First-principles data

DFT-r2SCAN predicts that PdLi2 in P6/mmm, no. 191 (remark: without LO-TO splitting) has a maximum zone-center phonon frequency (no LO-TO splitting) of 470 cm^-1.

DFT-PBEsol predicts that Zn2SSe in R3m, no. 160 (under uniaxial strain of -0.8% in the [0001] direction) (remark: without LO-TO splitting) has a maximum zone-center phonon frequency (no LO-TO splitting) of 305 cm^-1.

PET-OMAD-S (machine-learned potential) predicts that AlSc2N3 in Immm, no. 71 (remark: without LO-TO splitting) has a maximum zone-center phonon frequency (no LO-TO splitting) of 630 cm^-1.

DFT-r2SCAN gives cubic Laves phase Pd2Ca (remark: without LO-TO splitting) a maximum zone-center phonon frequency (no LO-TO splitting) of 250 cm^-1.

DFT-r2SCAN gives InAlN2 in R3m (on the lattice of InGaN2) (remark: without LO-TO splitting) a maximum zone-center phonon frequency (no LO-TO splitting) of 695 cm^-1.

Tersoff (force field) gives Si3Ge5 in P-43m, no. 215 ((001) in-plane biaxial strain of +0.5%) (remark: without LO-TO splitting) a maximum zone-center phonon frequency (no LO-TO splitting) of 437 cm^-1.

DFT-r2SCAN gives Ge in P63/mmc, no. 194 (remark: without LO-TO splitting) a maximum zone-center phonon frequency (no LO-TO splitting) of 104 cm^-1. In the lab, Ge (P63/mmc) shows a highest zone-centre phonon of 299 cm⁻¹ (4-layer polytype, powder, Raman).

DFT-PBE predicts that TiSe2O6 in P21/c, no. 14 (remark: without LO-TO splitting) has a maximum zone-center phonon frequency (no LO-TO splitting) of 865 cm^-1.

DFT-PBEsol gives AlGaS3 in R-3, no. 148 (remark: without LO-TO splitting) a maximum zone-center phonon frequency (no LO-TO splitting) of 395 cm^-1.

CHGNet 0.3.0 (machine-learned potential) predicts that CuAu-ordered GaInSb2 ((001) in-plane biaxial strain of -1%) (remark: without LO-TO splitting) has a maximum zone-center phonon frequency (no LO-TO splitting) of 132 cm^-1.

PET-OMat-S (machine-learned potential) gives Al4Eu in I4/mmm, no. 139 (remark: without LO-TO splitting) a maximum zone-center phonon frequency (no LO-TO splitting) of 380 cm^-1.

DFT-PBE gives CdPtBa in P-6m2, no. 187 (remark: without LO-TO splitting) a maximum zone-center phonon frequency (no LO-TO splitting) of 142 cm^-1.

MACE-MPA-0 (machine-learned potential) predicts that S in P3121 (remark: doubtful: it relaxed to a cell whose proportions differ from the given one's by over 8%; without LO-TO splitting) has a maximum zone-center phonon frequency (no LO-TO splitting) of 463 cm^-1. As measured, S (orthorhombic S8, Fddd) has a highest zone-centre phonon of 470 cm⁻¹ (powder, Raman).

PET-OMat-S (machine-learned potential) gives GaInNAs in R3m, no. 160 (remark: without LO-TO splitting) a maximum zone-center phonon frequency (no LO-TO splitting) of 519 cm^-1.

DFT-PBEsol predicts that GeSi2 in C2/m (+3.6% uniaxial strain along [100], other dimensions held) (remark: without LO-TO splitting) has a maximum zone-center phonon frequency (no LO-TO splitting) of 470 cm^-1.

EAM (force field) predicts that PtAl2 in I4/mmm (remark: without LO-TO splitting) has a maximum zone-center phonon frequency (no LO-TO splitting) of 286 cm^-1.

SevenNet-0 (machine-learned potential) gives CdTe (under +1.5% shear between [110] and [001]) (remark: without LO-TO splitting) a maximum zone-center phonon frequency (no LO-TO splitting) of 127 cm^-1. As measured, unstrained CdTe (F-43m) has a highest zone-centre phonon of 141 cm⁻¹ (Raman scattering).

Stillinger-Weber (force field) gives ZnCd2SeTe2 in P3m1, no. 156 (remark: without LO-TO splitting) a maximum zone-center phonon frequency (no LO-TO splitting) of 290 cm^-1.

MACE-MPA-0 (machine-learned potential) gives Fe4CoPt2Ni in R3m (remark: without LO-TO splitting) a maximum zone-center phonon frequency (no LO-TO splitting) of 225 cm^-1.

MACE-MPA-0 (machine-learned potential) gives rutile SnO2 in P42/mnm, no. 136 (under uniaxial strain of -0.8% in the [001] direction) (remark: without LO-TO splitting) a maximum zone-center phonon frequency (no LO-TO splitting) of 708 cm^-1. In the lab, unstrained SnO2 (rutile, P42/mnm) shows a highest zone-centre phonon of 776 cm⁻¹ (B2g Raman).

DFT-PBEsol gives C in Fd-3m, no. 227 (at 1.5 gigapascals) (remark: without LO-TO splitting) a maximum zone-center phonon frequency (no LO-TO splitting) of 1310 cm^-1. Measurements on C (diamond, Fd-3m) at ambient pressure find a highest zone-centre phonon of 1332 cm⁻¹ (single crystal, T2g, Raman).

DFT-PBEsol predicts that CsCl-type CoSi in Pm-3m, no. 221 (with the lattice vectors of CoAl) (remark: without LO-TO splitting) has a maximum zone-center phonon frequency (no LO-TO splitting) of 225 cm^-1. In the lab, unstrained CoSi (P213) shows a highest zone-centre phonon of 420 cm⁻¹ (single crystal, infrared reflectivity).

PET-MAD-S 1.6 (machine-learned potential) predicts that MgGeN2 in P3m1 (remark: without LO-TO splitting) has a maximum zone-center phonon frequency (no LO-TO splitting) of 850 cm^-1.

SevenNet-0 (machine-learned potential) gives SnSi5C6 in P3m1, no. 156 (remark: without LO-TO splitting) a maximum zone-center phonon frequency (no LO-TO splitting) of 849 cm^-1.

DFT-PBEsol predicts that RuTi in Pm-3m (on the lattice of RuAl) (remark: without LO-TO splitting) has a maximum zone-center phonon frequency (no LO-TO splitting) of 267 cm^-1.

PET-MAD-S 1.6 (machine-learned potential) predicts that TaW2 in Fmmm, no. 69 (with the lattice vectors of W2Mo) (remark: without LO-TO splitting) has a maximum zone-center phonon frequency (no LO-TO splitting) of 181 cm^-1.

PET-MAD-S 1.6 (machine-learned potential) predicts that TiHfSe4 in Pc, no. 7 (remark: without LO-TO splitting) has a maximum zone-center phonon frequency (no LO-TO splitting) of 260 cm^-1.

DFT-PBEsol gives CuO in P42/mmc, no. 131 (under +4.5% shear between [110] and [001]) (remark: without LO-TO splitting) a maximum zone-center phonon frequency (no LO-TO splitting) of 552 cm^-1. Experiment gives unstrained CuO (monoclinic (tenorite), C2/c) a highest zone-centre phonon of 625 cm⁻¹ (powder, 300 K, Raman spectroscopy).

PET-OMat-S (machine-learned potential) predicts that ZnLi3 in Fm-3m, no. 225 (remark: without LO-TO splitting) has a maximum zone-center phonon frequency (no LO-TO splitting) of 371 cm^-1.

PET-OMat-S (machine-learned potential) gives TiNi6Ir2Si3 in Pm, no. 6 (remark: without LO-TO splitting) a maximum zone-center phonon frequency (no LO-TO splitting) of 406 cm^-1.

MACE-MPA-0 (machine-learned potential) gives Ni6Pd3Fe2Mn in Pm, no. 6 (remark: without LO-TO splitting) a maximum zone-center phonon frequency (no LO-TO splitting) of 248 cm^-1.

PET-OMat-S (machine-learned potential) predicts that NbTaN2 in P-6, no. 174 (remark: without LO-TO splitting) has a maximum zone-center phonon frequency (no LO-TO splitting) of 670 cm^-1.